DFT results

Within r2SCAN+rVV10, Sc5PTe4 (R-3m) is found to have a magnetization M of 0.00 Bohr magnetons per atom.
Within r2SCAN+U, Cu_i in triclinic HoY3Fe4Ge8O28 (P1) (remark: 4f moments left out) is found to have a binding energy of a single interstitial Cu atom of -1.98 eV, an effective volume of one added copper atom of 12.3 Å3 and a M_tot(host cell + one Cu atom) − M_tot(host cell) of 1 μB.
cubic CaY2O4 (Fd-3m) was studied in r2SCAN, harmonic, where its min. optical phonon freq. at Γ (DFT-r2SCAN, neg. if imag.) equals 94 cm^-1, its highest Γ-point phonon frequency without LO-TO splitting (r2SCAN) equals 561 cm^-1, its lowest cell-doubling phonon frequency (r2SCAN, negative if imaginary) equals 74 cm^-1, its frequency of the most unstable phonon mode from r2SCAN (negative, or 0 if all modes are stable) equals 0 cm^-1, its max. phonon freq. (r2SCAN) equals 588 cm^-1 and its mode-averaged phonon frequency ω_avg from the r2SCAN meta-GGA equals 308 cm^-1.
monoclinic Mg2GaPN4 (Pc) was studied in DFT-r2SCAN, where its V/N equals 11.0 Å³ per atom.
Within DFT-r2SCAN, hexagonal Zr2PtAl3 (P6_3/mmc) is found to have a maximum magnetic moment on an individual atom of 0.30 μB, a magnetic polarization J of 0.00 T, a magnitude of the spin polarisation of the Fermi-level density of states of 0.00 % and an E(lowest non-FM order) − E(FM) of -4 meV per magnetic atom.
Within HSE06, as a correction to r2SCAN, olivine-type cadmium orthogermanate(100) (against: water) is found to have an IP (HSE06) of 6.88 eV and an EA (HSE06) of 4.07 eV.
monoclinic Ir2Ga5 (C2/c) was studied in DFT-r2SCAN, where its computed E_g equals 0.00 eV.
Within an optimally tuned hybrid, hexagonal dilithium peroxide (P6_3/mmc) is found to have a computed E_g of 6.94 eV. Experimentally, Li2O2 (P63/mmc) has an optical gap of 3.0 eV (powder, 295 K, UV/Vis diffuse reflectance).
orthorhombic Ba3Ti3O8 (Cmmm) was studied in DFT-r2SCAN (remark: the magnetic order is undecided), where its maximum magnetic moment on an individual atom equals 0.19 μB, its magnetic polarization J equals 0.03 T, its magnitude of the spin polarisation of the Fermi-level density of states equals 68 % and its E(lowest non-FM order) − E(FM) equals 2 meV per magnetic atom.
Cs12Pb11MgBr24Cl12 (C2/m) was studied in HSEsol, where its density equals 4.85 g cm⁻³ and its energy relative to competing phases equals 17 meV/atom.
Na12Co4TaO4(CO3)4(PO4)3 (P1) was studied in r2SCAN+U, where its shear modulus μ equals 23 GPa and its E-modulus equals 62 GPa.
Within the study of adsorption in HSE06 (starting from r2SCAN's structures), monoclinic AgGeSiP3(001) (Cm) is found to have a HSE06 adsorption energy of CO of -0.30 eV.